We ran PW91 on L10 AgPd (P4/mmm) and found that its atomic volume is 16.4 A^3/atom.
When CsKBi2O6 (Fm-3m) is calculated with PBE+D3(BJ), the atomic volume is 16.7 A^3/atom.
When In2Al8P5Sb4As (Cm) is calculated with MACE-MPA-0 (machine-learned potential), the atomic volume is 25.2 A^3/atom.
We ran PET-MAD-S 1.6 (machine-learned potential) on InBTeF4 (F-43m) and found that its atomic volume is 15.3 A^3/atom.
We ran PBEsol on AlB2-type YB2 and found that its atomic volume is 11.8 A^3/atom. In the lab, YB2 (P6/mmm) shows a volume of 12.12 Å³/atom (diffraction).
When Th2Cu (I4/mcm) is calculated with PET-OMat-S (machine-learned potential), the atomic volume is 25.7 A^3/atom. Experimentally, it has a volume of 26.00 Å³/atom (diffraction).
We ran MACE-MPA-0 (machine-learned potential) on In3GaSb4 (Amm2) and found that its atomic volume is 34.5 A^3/atom.
When WMo2 (Fmmm) is calculated with r2SCAN, the atomic volume is 15.8 A^3/atom.
We ran PBEsol on MnCoS2 (P-3m1) and found that its atomic volume is 12.4 A^3/atom.
When HgMg4ZnS4Se2 (Cm) is calculated with PET-OMAD-S (machine-learned potential), the atomic volume is 23.5 A^3/atom.
When In2SbAs (P-4m2) is calculated with PBEsol, the atomic volume is 31.4 A^3/atom.
We ran PBEsol on cubic BaTiO3 (Pm-3m) and found that its atomic volume is 12.5 A^3/atom. Measurements on BaTiO3 (Pm-3m) find a volume of 13.14 Å³/atom (298 K, diffraction).